Simulation summary

At the HSE level, carbon dioxide (CO$_2$) [P4$_2$/mnm] shows a calculated E$_g$ (direct) of 8.80 eV.

According to HSE, InOsO$_4$ [P2$_1$/c] has a calculated E$_g$ (direct) of 1.73 eV.

According to r²SCAN+U, FePdF$_6$ [C2/c] has a calculated E$_g$ (direct) of 0.50 eV.

According to r²SCAN+rVV10, RuCrO5 [P4/n, tetragonal] has a calculated E$_g$ (direct) of 0.52 eV.

According to HSE, AgMgCdInTe$_4$ [I$\bar{4}$] has a calculated E$_g$ (direct) of 1.56 eV.

At the r²SCANh level, FeRhO$_3$ [P6$_3$/mmc] shows a calculated E$_g$ (direct) of 1.75 eV, a calculated density of 6.45 g/cm³ and an energy above the convex hull of competing phases of 33 meV/atom.

At the r²SCAN level, Si$_3$S$_4$ [P2$_1$2$_1$2$_1$] shows a calculated E$_g$ (direct) of 3.05 eV.

At the r²SCAN level, Sr$_6$CaTa$_4$V$_2$O$_{21}$ [C2] shows a calculated E$_g$ (direct) of 0.78 eV and a calculated E$_{gap}$ with SO coupling of 0.75 eV.

According to r²SCAN+U, Co2FeSbO6 [R3] has a calculated E$_g$ (direct) of 2.01 eV.

At the r²SCANh level, ZnZrWO$_6$ [Pbcn] shows a calculated E$_g$ (direct) of 4.70 eV and a calculated density of 7.02 g/cm³.

At the r²SCAN+U level, NiInGaO$_4$ [P4$_1$22] shows a calculated E$_g$ (direct) of 1.55 eV.

According to HSE, Pb$_2$HfTiO$_6$ [I4mm] has a calculated E$_g$ (direct) of 3.80 eV.

According to r²SCAN, IrHfBa2O6 [P63/mmc, hexagonal] has a calculated E$_g$ (direct) of 0.56 eV.

At the r²SCANh level, Cd2(SeO3)(SeO4) [Cm] shows a calculated E$_g$ (direct) of 3.78 eV, a calculated E$_{gap}$ with SO coupling of 3.42 eV, a calculated density of 4.73 g/cm³ and an energy above the convex hull of competing phases of 65 meV/atom.

According to r²SCAN+rVV10, AgRuO(PO$_4$) [Pnma] has a calculated E$_g$ (direct) of 0.46 eV.

According to HSE, iridium diphosphide (IrP$_2$) [P2$_1$/c] has a calculated E$_g$ (direct) of 2.14 eV and a calculated E$_{gap}$ with SO coupling of 1.20 eV. Experiment gives IrP2 (P21/c) an optical gap of 1.0 eV (arsenopyrite, powder, 295 K, approximate, diffuse reflectance).

According to HSE, Ni$_7$O$_8$ [Fm$\bar{3}$m] has a calculated E$_g$ (direct) of 3.00 eV, a calculated density of 6.29 g/cm³ and an energy above the convex hull of competing phases of 15 meV/atom.

According to HSE, NaTlBr$_2$F$_2$ [R$\bar{3}$m] has a calculated E$_g$ (direct) of 2.10 eV and a calculated E$_{gap}$ with SO coupling of 1.91 eV.

According to LAK, Ca$_2$AuRuO$_6$ [Imma] has a calculated E$_g$ (direct) of 0.83 eV.

According to r²SCAN+U+rVV10, Cu$_3$Cr$_2$F$_{17}$ [P2/c] has a calculated E$_g$ (direct) of 0.69 eV.

According to r²SCAN, BeNi$_4$Al$_6$SiO$_{16}$ [I$\bar{4}$2d] has a calculated E$_g$ (direct) of 3.02 eV.

According to HSE, ZnSc$_2$S$_4$ [Imma] has a calculated E$_g$ (direct) of 2.09 eV. Experimentally, ZnSc2S4 (Fd-3m) has a band gap of 2.07 eV (powder, diffuse reflectance).

According to r²SCAN+U, ScNi2ErO5 [Cmc21, orthorhombic] (remark: 4f levels left out) has a calculated E$_g$ (direct) of 3.40 eV.

According to r²SCAN, MgAl2TiO6 [P-3m1] has a calculated E$_g$ (direct) of 0.18 eV.